Compound & Space group & Functional & Remark & Result & experiment \\
\hline
cubic Cs₂NaCrCl₆ & No. 225 & r2SCAN+U+rVV10 & - & largest local moment 2.74 μ_B; magnetic polarization J 0.00 T; ferromagnetic stabilization energy relative to the lowest competing magnetic order -1 meV per magnetic atom & - \\
cubic TlMnCrCl₆ & No. 216 & r²SCAN & - & largest local moment 4.34 μ_B; magnetic polarization J 0.41 T; ferromagnetic stabilization energy relative to the lowest competing magnetic order 24.9 meV per magnetic atom & - \\
cubic Mn₂CuH₄ & No. 227 & r²SCAN & - & largest local moment 2.30 μ_B; magnetic polarization J 1.22 T; magnitude of the spin polarization at the Fermi level 30 %; ferromagnetic stabilization energy relative to the lowest competing magnetic order 34 meV per magnetic atom & - \\
orthorhombic La₁₃Mn₂Ag₄ & No. 71 & r²SCAN & - & largest local moment 3.69 μ_B; magnetic polarization J 0.00 T; magnitude of the spin polarization at the Fermi level 0.0 %; ferromagnetic stabilization energy relative to the lowest competing magnetic order -119 meV per magnetic atom & - \\
rhombohedral Rb₃Cr₄F₁₂ & No. 148 & r2SCAN+U & - & largest local moment 3.12 μ_B; magnetic polarization J 0.62 T; ferromagnetic stabilization energy relative to the lowest competing magnetic order 11.1 meV per magnetic atom & - \\
orthorhombic Mn₃Fe₂SiO₈ & No. 44 & r2SCAN+U & - & largest local moment 4.14 μ_B; magnetic polarization J 0.38 T & - \\
TiOF & Pca21 & r2SCAN+U & the magnetic order is undecided & largest local moment 0.73 μ_B; magnetic polarization J 0.37 T; ferromagnetic stabilization energy relative to the lowest competing magnetic order 0.0 meV per magnetic atom & - \\
orthorhombic FeSb & No. 63 & r²SCAN & - & largest local moment 2.51 μ_B; magnetic polarization J 0.00 T; magnitude of the spin polarization at the Fermi level 0.0 %; ferromagnetic stabilization energy relative to the lowest competing magnetic order -64 meV per magnetic atom & - \\
hexagonal Pa₃TiSb₅ & No. 193 & r2SCAN+rVV10 & - & largest local moment 1.06 μ_B; magnetic polarization J 0.25 T; magnitude of the spin polarization at the Fermi level 76 %; ferromagnetic stabilization energy relative to the lowest competing magnetic order 17 meV per magnetic atom & - \\
monoclinic K₂CoI₄ & No. 4 & r2SCAN+U+rVV10 & - & largest local moment 2.59 μ_B; magnetic polarization J 0.00 T; ferromagnetic stabilization energy relative to the lowest competing magnetic order -2 meV per magnetic atom & - \\
LiCo2TeO6 & Fdd2 & r2SCAN+U & the magnetic order is undecided & largest local moment 2.60 μ_B; magnetic polarization J 0.33 T; ferromagnetic stabilization energy relative to the lowest competing magnetic order 0.0 meV per magnetic atom & - \\
tetragonal NiMnF₄ & No. 109 & r²SCAN & - & largest local moment 4.17 μ_B; magnetic polarization J 0.00 T; ferromagnetic stabilization energy relative to the lowest competing magnetic order -44 meV per magnetic atom & - \\
rhombohedral Ca₂Ir₃Be & No. 166 & r²SCAN & - & largest local moment 0.20 μ_B; magnetic polarization J 0.06 T; magnitude of the spin polarization at the Fermi level 39 %; ferromagnetic stabilization energy relative to the lowest competing magnetic order -1 meV per magnetic atom & - \\
Ni(OH)F & Pmn21 & r2SCAN+U & - & largest local moment 1.71 μ_B; magnetic polarization J 0.00 T; ferromagnetic stabilization energy relative to the lowest competing magnetic order -18 meV per magnetic atom & - \\
rhombohedral Mn₂CrSbO₆ & No. 146 & r²SCAN & - & largest local moment 4.10 μ_B; magnetic polarization J 0.00 T; ferromagnetic stabilization energy relative to the lowest competing magnetic order -48 meV per magnetic atom & Mn2CrSbO6 (P21/c): ordered moment 4.8 μB (for Mn, 2 K, neutron powder diffraction) \\
tetragonal TaCo₇P₂ & No. 139 & r²SCAN & - & largest local moment 0.98 μ_B; magnetic polarization J 0.00 T; magnitude of the spin polarization at the Fermi level 0.0 %; ferromagnetic stabilization energy relative to the lowest competing magnetic order -20.5 meV per magnetic atom & - \\
NiCr2O4 & P2/m & r2SCAN+U & - & largest local moment 2.48 μ_B; magnetic polarization J 0.33 T; ferromagnetic stabilization energy relative to the lowest competing magnetic order -26 meV per magnetic atom & NiCr2O4 (Fddd): ordered moment 1.83 μB (for Ni, 2 K, neutron powder diffraction); NiCr2O4 (spinel): saturation moment per atom 0.0471 μB (4.2 K, at 10 kOe) \\
tetragonal NdMnNiGe₂ & No. 129 & r²SCAN & 4f moments left out & largest local moment 3.71 μ_B; magnetic polarization J 0.00 T; magnitude of the spin polarization at the Fermi level 0.0 %; ferromagnetic stabilization energy relative to the lowest competing magnetic order -135 meV per magnetic atom & - \\
AuBe5-type ZrNi₅ & - & r²SCAN & - & largest local moment 0.70 μ_B; magnetic polarization J 0.25 T; magnitude of the spin polarization at the Fermi level 61 %; ferromagnetic stabilization energy relative to the lowest competing magnetic order 63.4 meV per magnetic atom & - \\
hexagonal CeOBr & No. 194 & r2SCAN+rVV10 & - & largest local moment 0.89 μ_B; magnetic polarization J 0.00 T; ferromagnetic stabilization energy relative to the lowest competing magnetic order -1 meV per magnetic atom & - \\
orthorhombic LiV₂O₅ & No. 31 & r2SCAN+U & - & largest local moment 0.64 μ_B; magnetic polarization J 0.00 T; ferromagnetic stabilization energy relative to the lowest competing magnetic order -16 meV per magnetic atom & - \\
hexagonal MgMnVTe₃ & No. 187 & r2SCAN+rVV10 & - & largest local moment 4.44 μ_B & - \\
monoclinic MnPO₄ & No. 15 & r2SCAN+U & - & largest local moment 3.32 μ_B; magnetic polarization J 0.70 T; ferromagnetic stabilization energy relative to the lowest competing magnetic order 5 meV per magnetic atom & - \\
monoclinic La₃Re₂O₁₀ & No. 12 & r²SCAN & - & largest local moment 0.16 μ_B; magnetic polarization J 0.00 T; ferromagnetic stabilization energy relative to the lowest competing magnetic order -4 meV per magnetic atom & - \\
rhombohedral Eu(PF₆)Cl & No. 160 & r2SCAN+rVV10 & the magnetic order is undecided & largest local moment 6.80 μ_B; magnetic polarization J 0.59 T; ferromagnetic stabilization energy relative to the lowest competing magnetic order 0.0 meV per magnetic atom & - \\
MnF2 & Fm-3m & r2SCAN+U+rVV10 & - & largest local moment 4.39 μ_B; magnetic polarization J 0.00 T; ferromagnetic stabilization energy relative to the lowest competing magnetic order -7 meV per magnetic atom & MnF2 (rutile, P42/mnm): ordered moment 5 μB (for Mn) \\
KMnFeO4 & P1 & r2SCAN+U & the magnetic order is undecided & largest local moment 3.97 μ_B; magnetic polarization J 0.25 T; ferromagnetic stabilization energy relative to the lowest competing magnetic order -28 meV per magnetic atom & - \\
orthorhombic WFeSi & No. 63 & r²SCAN & - & largest local moment 1.68 μ_B; magnetic polarization J 0.00 T; magnitude of the spin polarization at the Fermi level 0.0 %; ferromagnetic stabilization energy relative to the lowest competing magnetic order -7 meV per magnetic atom & - \\
tetragonal Gd₂ZrPt₅Se & No. 139 & r²SCAN & - & largest local moment 7.03 μ_B; magnetic polarization J 0.00 T; magnitude of the spin polarization at the Fermi level 0.0 % & - \\
monoclinic Ni₅MnO₈ & No. 12 & r2SCAN+U & - & largest local moment 2.65 μ_B; magnetic polarization J 0.25 T; ferromagnetic stabilization energy relative to the lowest competing magnetic order -52 meV per magnetic atom & - \\
trigonal Ni₈Fe₃S₁₂ & No. 162 & r²SCAN & - & largest local moment 3.46 μ_B; magnetic polarization J 0.21 T; magnitude of the spin polarization at the Fermi level 93 %; ferromagnetic stabilization energy relative to the lowest competing magnetic order -125 meV per magnetic atom & - \\
La2NiFeO6 & Pmma & r2SCAN+U & the magnetic order is undecided & largest local moment 3.75 μ_B; magnetic polarization J 0.59 T; magnitude of the spin polarization at the Fermi level 100 %; ferromagnetic stabilization energy relative to the lowest competing magnetic order 4 meV per magnetic atom & - \\